DFT results

compound, space group, system, experiment, method, remark, result
HfNiGe5, P4/mmm, -, -, BLYP, -, density of states within about 0.2 eV of the Fermi energy 0.573 states/eV per atom
CdBiO2Cl, -, two-dimensional structure, -, HSE06@PBE, -, theoretical energy band gap 4.31 eV
W4Se5Te3, Cm, -, -, MACE-MPA-0+D3(BJ) (machine-learned potential), without LO-TO splitting, highest optical phonon frequency at Γ 277 cm-1
Al4PAs3, Pmm2, -, -, PBE, -, heat of formation -0.52 eV atom⁻¹
LuNi2B2C, I4/mmm, +0.75% uniaxial strain along [110], unstrained LuNi2B2C (I4/mmm): a = 3.463 Å (298 K), PBEsol, -, unit-cell edge length a 3.443 angstrom; length of lattice vector c 10.44 angstrom; crystallographic density Dx 8.750 g/cm^3; avg. NN distance rNN 1.834 angstrom; distance from lutetium to the closest atom in its first coordination shell 2.425 angstrom; maximum first-shell Lu–neighbour separation r_max 2.444 angstrom
CdHgSSe, R3m, -, -, PET-OMat-S (machine-learned potential), -, mean atomic volume 28.4 Å³ per atom
CaLa3In4, I4mm, -, -, MS2, -, theoretical energy band gap 0.00 eV
Cu6S4SeTe, P3m1, -, -, MACE-MPA-0 (machine-learned potential), -, heat of formation -0.16 eV atom⁻¹
cassiterite (tin dioxide), -, -, "shear modulus = 101.7 GPa, Young's modulus = 262 GPa (single crystal, Voigt-Reuss-Hill average of ultrasonic elastic constants), C11 = 261.7 GPa (single crystal), C12 = 177.2 GPa (single crystal), C13 = 156 GPa (single crystal, ultrasonic pulse superposition)", PBE, -, shear modulus (VRH average) 84.25 GPa; modulus of elasticity (Hill average) 217.2 GPa; elastic modulus C11 209.4 GPa; elastic modulus C12 140.3 GPa; elastic modulus C13 127.8 GPa
MnHfF6, Fm-3m, -, -, LDA, -, net magnetic moment μ 0.62 μ_B/atom
In3Se2S, -, two-dimensional structure, -, rSCAN, doubtful, ionisation energy 6.43 eV
HfZr2O6, C2, uniaxial [100] strain of -2.4%, -, PBEsol, -, maximum first-shell O–neighbour separation r_max 1.959 angstrom; mean transverse strain ε_trans 0.907 %
Ir7Pt, Cmmm, ε_biax = -1.2% in the (010) plane, -, PET-OMAD-S (machine-learned potential), -, strain energy 9.210 meV atom⁻¹; avg. in-plane stress (+ = tension) -8.943 GPa
Si3Ge2C3, Cmm2, -, -, PBE, -, mean atomic volume 13.6 Å³ per atom
W2MoS6, P3m1, ε_biax = -3% in the (0001) plane, -, rVV10, without LO-TO splitting, highest optical phonon frequency at Γ 457 cm-1
Fe6GaSn, P-6m2, -, -, PBEsol, -, density of states within about 0.2 eV of the Fermi energy 0.596 states/eV per atom; spin polarization ratio near the Fermi energy -26.12 %; max. atomic spin moment ms 2.244 μB
CdGa4As4S, R3m, -, -, SCAN, doubtful: it includes the strain energy of another functional's geometry, heat of formation -0.45 eV atom⁻¹
La2YAlO6, P-6m2, -, -, SCAN, -, theoretical energy band gap 3.94 eV
Na3Cl2Br, P-6m2, ε_biax = +3% in the (0001) plane, -, PBEsol, -, strain energy 6.448 meV atom⁻¹; avg. in-plane stress (+ = tension) 1.393 GPa
La2Pt3Pd3, P-4m2, ε_biax = +2% in the (100) plane, -, AM05, -, theoretical energy band gap 0.00 eV
InAlO3, R3, -, -, SevenNet-l3i5 (machine-learned potential), -, "elastic modulus C44 58.14 GPa; VRH Poisson's ratio 0.275; speed of sound (longitudinal, polycrystalline) 6.814 km s⁻¹; polycrystalline transverse sound velocity 3.794 km s⁻¹; elastic-constant Debye temperature TD 562.6 K"
RuSeTe, Pmn21, -, -, PBE, -, mean atomic volume 21.0 Å³ per atom
Ag2HgSnSe4, I-42m, -, -, PBE, doubtful: it includes the strain energy of another functional's geometry, heat of formation -0.24 eV atom⁻¹
niobium disulfide (NbS2), -, "two-dimensional structure, εyy = +3%, other strain components zero, y in-plane and ⊥ shortest lattice vector", -, PBEsol, -, vacuum work function 6.13 eV